Crystal, Space group, System, Functional, Remark, Result, observed
molybdenum rhenium telluride (MoReTe4), #8, -, r2SCAN, doubtful: it includes the strain energy of another functional's geometry, ΔHf -0.08 eV/atom, -
willemite-II silicon nitride, -, -, PBEsol, -, calculated direct band gap 4.130 eV, "Si3N4 (γ, spinel, Fd-3m): band gap = 5.05 eV"
Pb3HgS2Se2, #8, -, PBE, -, electron effective mass m* 0.34 m_0, -
cesium barium bromide (Cs4BaBr6), #167, uniaxial [11-20] strain of +2.4%, HSE06@PBE, -, calculated direct band gap 5.340 eV, -
intermetallic PtNiCu2, #12, +3% (010) biaxial strain, PBE, -, average volume per atom 13.2 Å^3/atom, -
intermetallic MnPd, #194, -, PBE, not the ground state, "bare c-axis plasma frequency ωp,c 6.037 eV; direction-averaged ρλ 8.911 10⁻¹⁶ Ω m²; resistivity–mean free path product in the basal plane 9.959 10⁻¹⁶ Ω m²; product of resistivity and electron mean free path along the c direction 7.362 10⁻¹⁶ Ω m²", -
WMoRu6, P-6m2, +1% uniaxial strain along [0001], PBE, -, "density of states within about 0.2 eV of the Fermi energy 1.059 states/eV per atom; strain energy 2.116 meV per atom; uniaxial stress (+ tensile, − compressive) 4.934 GPa", -
TiSiO4, C2, -1% biaxial strain in the (001) plane, HSE06+D3(BJ)-ATM, -, calculated energy gap 5.74 eV, -
MgSnN2 (magnesium tin nitride), #156, keeping the MgGeN2 lattice, PET-OMat-S (machine-learned potential), without LO-TO splitting, maximum zone-center phonon frequency (no LO-TO splitting) 736 1/cm, -
GaP (gallium phosphide), #194, -, PBE, -, ρ_calc 4.818 g/cc; ⟨dNN⟩ 2.590 Å; a 3.618 Å; lattice constant c 6.123 Å; closest interatomic contact involving gallium 2.590 Å, "GaP (cubic -43m, F-43m): density = 4130 kg/m³"
intermetallic Ti2Ag, #139, under 1.5 GPa pressure, PBEsol, -, a 2.885 Å; lattice constant c 11.81 Å; ρ_calc 6.877 g/cc; ⟨dNN⟩ 2.798 Å, "Ti2Ag (MoSi2 type (C11b), I4/mmm) at ambient pressure: a = 2.96, c = 11.85 Å (converted to the accepted unit cell)"
GeBiSbTe4, #166, -, rVV10, -, mh* (harmonic average over directions) 0.083 m_0; GH 22.27 GPa; Young's modulus (Voigt–Reuss–Hill average) 55.25 GPa; stiffness matrix element C11 74.11 GPa; stiffness matrix element C12 18.05 GPa, -
Ga4N3As, #156, uniaxial [1-100] strain of -3%, LDA, -, "density of states within about 0.2 eV of the Fermi energy 0.158 states/eV per atom; strain energy 7.876 meV per atom; uniaxial stress (+ tensile, − compressive) -6.025 GPa", -
bismuth-I, -, -, r2SCAN, -, average volume per atom 36.6 Å^3/atom, "volume = 34.99 Å³/atom (4 K, diffraction)"
silver vanadium oxide (Ag4VO4), #82, +1% (100) biaxial strain, PBE, -, strain energy 0.681 meV per atom; average in-plane stress (σxx + σyy)/2 (tensile > 0) 0.729 GPa, -
HfSnS2Se2, #156, -, PBE+D3(BJ), -, ρ_calc 6.117 g/cc; ⟨dNN⟩ 2.610 Å; a 3.702 Å; lattice constant c 11.88 Å; average distance from the Sn site to its 6 nearest neighbors 2.640 Å, -